DFT results

MgSc₂Ru [P4/mmm] by PBEsol → average DOS within approximately ±0.2 eV of the Fermi level 0.524 states/eV per atom, average Fermi velocity 3.388 10⁵ m/s, G_VRH 38.39 GPa, E_Hill 97.70 GPa, c11 182.8 GPa, c12 35.82 GPa
MnIr2Al4 [R-3m] by SOGGA → total magnetic moment per atom 0.44 Bohr magnetons per atom
CdInBr₃ [Pnma] by MACE-MPA-0 (machine-learned potential) → V/N 33.0 A^3/atom
F [I4/mmm] by rVV10 → average DOS within approximately ±0.2 eV of the Fermi level 0.588 states/eV per atom, average Fermi velocity 6.410 10⁵ m/s
C₄H₆O₂ [P2₁/c] by r2SCAN+D4 (remark: doubtful: the cell isn't fully relaxed) → V/N 8.4 A^3/atom [experiment: volume = 8.96 Å³/atom (180 K, diffraction)]
CdAlNO [Pmc21], on the lattice of ZnAlNO by LAK (remark: doubtful) → m_h* (harmonic average over directions) 1.010 m₀
CaZn₂O₃ [Immm] by PBEsol (remark: without LO-TO splitting) → maximum zone-center phonon frequency (no LO-TO splitting) 628 cm^-1
B2 RhIn, +1% uniaxial strain along [111] by r2SCAN → average DOS within approximately ±0.2 eV of the Fermi level 0.586 states/eV per atom, average Fermi velocity 3.912 10⁵ m/s, E_strained − E_unstrained 0.962 meV/atom, tension-positive uniaxial stress 1.972 GPa
Co2Cu3 [R-3m] by PBEsol (remark: without LO-TO splitting) → maximum zone-center phonon frequency (no LO-TO splitting) 312 cm^-1
NbAg8 [I4/mmm] by r2SCAN → average DOS within approximately ±0.2 eV of the Fermi level 0.720 states/eV per atom, G_VRH 25.28 GPa, E_Hill 70.46 GPa, c11 137.3 GPa, c12 80.85 GPa, c13 110.2 GPa
V₅Mo₂ [I4/mmm] by PBEsol (remark: without LO-TO splitting) → maximum zone-center phonon frequency (no LO-TO splitting) 293 cm^-1
KYCl₂Br₂ [R3m] by PET-OMat-S (machine-learned potential) → lowest zone-center optical phonon frequency (negative if imaginary) 45.34 cm^-1
B2 VRu, +2.4% uniaxial strain along [111] by r2SCAN → V/N 13.4 A^3/atom [experiment: unstrained VRu (Pm-3m): volume = 13.37 Å³/atom (diffraction)]
VSiC₂ [R3m] by HSE06 → average DOS within approximately ±0.2 eV of the Fermi level 0.307 states/eV per atom, average Fermi velocity 4.006 10⁵ m/s
Sc₃SbTe₂ [C2/c] by PET-OMat-S (machine-learned potential) → G_VRH 28.22 GPa, E_Hill 73.36 GPa, frequency of the highest optical mode at Γ in the computed cell 213.9 cm^-1, energy relative to the ordered Immm structure -0.193 meV/atom, Poisson's ratio (Voigt–Reuss–Hill average) 0.300, longitudinal sound velocity v_l (polycrystalline) 4.228 km/s
Ag₂Nb₂SeS₅ [Cm], at 3 GPa by r2SCAN → V/N 18.9 A^3/atom
Ti₅TaSb₂ [P-4m2], +2% uniaxial strain along [001], other dimensions held by r2SCAN → ⟨d_NN⟩ 2.676 angstrom, shortest Ti nearest-neighbour distance 2.564 angstrom, maximum first-shell Ti–neighbour separation r_max 3.373 angstrom
Sc₅Co₄Pd [P4/mmm], -3% biaxial strain in the (001) plane, other dimensions held by r2SCAN → computed band-gap energy 0.00 eV
B2 AgSc [Pm-3m] by PBEsol → V/N 19.4 A^3/atom [experiment: volume = 19.86 Å³/atom (diffraction)]
AuAg [I41/amd], started as Fddd by BEEF-vdW → computed band-gap energy 0.00 eV
Ti3Mo5 [Im-3m], on the lattice of V3Mo5 by r2SCAN → Poisson's ratio (Voigt–Reuss–Hill average) 0.450, longitudinal sound velocity v_l (polycrystalline) 5.763 km/s, transverse wave speed c_T in a polycrystalline solid 1.734 km/s, elastic-constant Debye temperature T_D 240.1 K
Cr₈Os [I4/mmm] by PET-OMat-S (machine-learned potential) → lowest zone-center optical phonon frequency (negative if imaginary) 130.2 cm^-1
C₄H₅Br₃O₃ [P-1], at 6 GPa by HSE06+D3 → conduction-band effective mass 1.15 m₀
MgSn3C4N8 [R-3m] by BEEF-vdW → elastic-constant Debye temperature T_D 343.8 K
BeAg₂GeTe₃S [P1] by rSCAN → formation energy per atom -0.26 eV per atom
Hf₂O [P-3m1] by r2SCAN+rVV10 → V/N 15.1 A^3/atom
Ba₇Y₃O₂ [Cmmm] by PBEsol → elastic-constant Debye temperature T_D 158.4 K
LiAgB₂S₄ [I-4], +1.12% shear strain between [110] and [001] by GLLB-SC (remark: doubtful) → m_h* (harmonic average over directions) 1.161 m₀
TiPt₂Al₅ [I4/mmm], -2.4% uniaxial strain along [100] by PBEsol → average DOS within approximately ±0.2 eV of the Fermi level 0.305 states/eV per atom, E_strained − E_unstrained 4.933 meV/atom, tension-positive uniaxial stress -4.420 GPa
CsRbNa₂Cd₂O₄ [C2], +2.4% biaxial strain in the (001) plane, other dimensions held by PBEsol → conduction-band effective mass 0.30 m₀
Ga₇P₂As₃Sb₂ [Cm], at 1 GPa by r2SCAN → median energy of optical transitions 4.135 eV
SrNbSb₂ [R-3m] by PET-OMAD-S (machine-learned potential) → bulk elastic modulus 65 GPa